Simulation summary

We ran r2SCAN on CaLu2S4 (Pnma) and found that its cell volume per atom is 22.6 Å^3/atom. Measurements on CaLu2S4 (Pnma) find a volume of 22.62 Å³/atom (diffraction). We ran PBE on orthorhombic BBeHoOs (P212121) and found that its cell volume per atom is 13.2 Å^3/atom. When La2CrO2Br4 (P21) is calculated with r²SCAN+U, the cell volume per atom is 24.6 Å^3/atom. We ran r²SCAN+rVV10 on Eu2NiO4 (I4/mmm) and found that its cell volume per atom is 12.1 Å^3/atom. When Zn2GeS4 (I-4) is calculated with PBE, the cell volume per atom is 21.3 Å^3/atom. We ran r2SCAN on cubic CrN2 (Fd-3m) and found that its cell volume per atom is 20.5 Å^3/atom. We ran r²SCAN+rVV10 on cubic struvite analogue CsMgAsO4·6H2O and found that its cell volume per atom is 10.4 Å^3/atom. In the lab, CsMgAsO4·6H2O (F-43m) shows a volume of 10.49 Å³/atom (293 K, diffraction). When tetragonal Cl4Cs3 (P4/mmm) is calculated with PBE, the cell volume per atom is 50.8 Å^3/atom. We ran r²SCAN+U on trigonal F6InLiNi (P321) and found that its cell volume per atom is 11.6 Å^3/atom. We ran r2SCAN on EuIrGa (Pnma) and found that its cell volume per atom is 20.0 Å^3/atom. When rhombohedral B4CTi3 (R-3m) is calculated with PBE, the cell volume per atom is 9.0 Å^3/atom. We ran r²SCAN+rVV10 on monoclinic AgIrS6Sn2 (C2/m) and found that its cell volume per atom is 21.5 Å^3/atom. We ran r2SCAN on ZrIrSn (P-62c) and found that its cell volume per atom is 19.2 Å^3/atom. As measured, ZrIrSn (P-62m) has a volume of 18.88 Å³/atom (diffraction). When PbIBr (Pnma) is calculated with r²SCAN+rVV10, the cell volume per atom is 32.7 Å^3/atom. We ran r²SCAN+rVV10 on tetragonal PaSbTe (I4/mmm) and found that its cell volume per atom is 28.4 Å^3/atom. We ran r²SCANh on tetragonal H4Mg2Pd (I-42m) and found that its cell volume per atom is 11.1 Å^3/atom. We ran r²SCAN+rVV10 on monoclinic ordered PdI0.5Br0.5Cl (Pc) and found that its cell volume per atom is 25.2 Å^3/atom. We ran r2SCAN on Ca6MgNiSn (Immm) (no spin) and found that its cell volume per atom is 32.3 Å^3/atom. When hexagonal CuIn3Ni2Th3 (P-62m) is calculated with r2SCAN, the cell volume per atom is 21.8 Å^3/atom. When orthorhombic As2NiTa (Pnma) is calculated with r2SCAN, the cell volume per atom is 15.4 Å^3/atom. When orthorhombic Ba2CuLaSe4 (Cmc21) is calculated with r²SCAN+rVV10, the cell volume per atom is 29.9 Å^3/atom. We ran r2SCAN on Lu2Ni3Ga (R-3m) and found that its cell volume per atom is 15.2 Å^3/atom. We ran r²SCAN+rVV10 on rhombohedral BiAlO3 (R3c) and found that its cell volume per atom is 11.0 Å^3/atom. When monoclinic FeGa4N5 (C2) is calculated with r2SCAN, the cell volume per atom is 11.4 Å^3/atom. We ran PBE on cubic ordered Ta0.25Nb0.75 (Fm-3m) and found that its cell volume per atom is 18.2 Å^3/atom. We ran r2SCAN on B2 NaCl (Pm-3m) and found that its cell volume per atom is 20.7 Å^3/atom. Experimentally, NaCl (Fm-3m) has a volume of 22.19 Å³/atom (diffraction). When monoclinic NbO4Tl (C2/c) is calculated with r²SCAN+rVV10, the cell volume per atom is 12.2 Å^3/atom. We ran r²SCANh on tetragonal Al2Bi2O7Sr (I4/mmm) and found that its cell volume per atom is 11.6 Å^3/atom. When orthorhombic MgO4SrTi (Pnma) is calculated with r2SCAN, the cell volume per atom is 11.8 Å^3/atom. When monoclinic IrLi4O4 (Cm) is calculated with r2SCAN, the cell volume per atom is 9.9 Å^3/atom. We ran r2SCAN on SrSiF6 (Fm-3m) and found that its cell volume per atom is 17.2 Å^3/atom. When rhombohedral Br6Cs2LaLi (R-3m) is calculated with r²SCAN+rVV10, the cell volume per atom is 35.3 Å^3/atom.